1. Li<sub>5</sub>AsO (F-43m): PBE+D3(BJ) calculated energy band gap 0.4 eV
2. Mg<sub>3</sub>Au (P6<sub>3</sub>/mmc): r2SCAN meta-GGA V/N 20 A^3/atom; vs experiment: volume = 19.72 Å³/atom (diffraction)
3. MnZnCl<sub>2</sub>Br<sub>2</sub> (C2/m): rVV10 arithmetic mean of the Voigt and Reuss shear moduli 10.70 GPa, polycrystalline Young's modulus (Hill) 28.06 GPa, largest local magnetic moment (spin contribution) 4.319 Bohr magnetons
4. MgZnO<sub>2</sub> (R3m), at 6 GPa: DFT (PBE) static dielectric constant ε<sub>0</sub> 7
5. NiSi2 (Fm-3m), at 4 GPa: DFT (PBEsol) D(E) averaged from about 0.2 eV below to about 0.2 eV above E<sub>F</sub> 0.295 states/eV per atom, average Fermi velocity 6.422 10⁵ m/s
6. W<sub>2</sub>CTa (R-3m): r2SCAN meta-GGA calculated energy band gap 0.0 eV
7. titanium mononitride, +2.4% biaxial strain in the (111) plane: MEAM (force field) E<sub>strain</sub> 19.78 meV atom⁻¹, half-trace of the in-plane stress tensor (compression negative) 13.21 GPa
8. Sc<sub>3</sub>GaN<sub>4</sub> (P4/mmm): PET-OMat-S (machine-learned potential) (remark: without LO-TO splitting) maximum zone-center phonon frequency (no LO-TO splitting) 659 cm⁻¹
9. CoMnCTe (Pmn2<sub>1</sub>): MACE-MPA-0 (machine-learned potential) V/N 14 A^3/atom
10. InGaScAlO6 (Cm), +2.4% biaxial strain in the (001) plane: r2SCAN meta-GGA CBM effective mass 0.35 m_e
11. LiRuZn<sub>2</sub> (Fm-3m): MACE-MPA-0 (machine-learned potential) V/N 14 A^3/atom
12. Ag<sub>2</sub>Bi<sub>3</sub> (P-3m1): PBE+D3(BJ) (remark: without LO-TO splitting) maximum zone-center phonon frequency (no LO-TO splitting) 109 cm⁻¹
13. SiC<sub>7</sub> (P-43m), +1% biaxial strain in the (001) plane: PET-MAD-S 1.6 (machine-learned potential) E<sub>strain</sub> 3.573 meV atom⁻¹, half-trace of the in-plane stress tensor (compression negative) 8.271 GPa
14. PbSiGe2 (P-4m2), -1% uniaxial strain along [110]: SevenNet-0 (machine-learned potential) (remark: doubtful: it relaxed to a cell whose proportions differ from the given one's by over 8%) E<sub>strain</sub> 0.181 meV atom⁻¹, stress along the uniaxial loading direction (positive for tension) -0.210 GPa
15. α-cuprous aluminum chloride, +0.5% uniaxial strain along [001]: DFT (PBEsol) (remark: without LO-TO splitting) maximum zone-center phonon frequency (no LO-TO splitting) 501 cm⁻¹
16. GaNbS<sub>4</sub> (R-3m), on the lattice of InNbS4: optB88-vdW D(E) averaged from about 0.2 eV below to about 0.2 eV above E<sub>F</sub> 0.365 states/eV per atom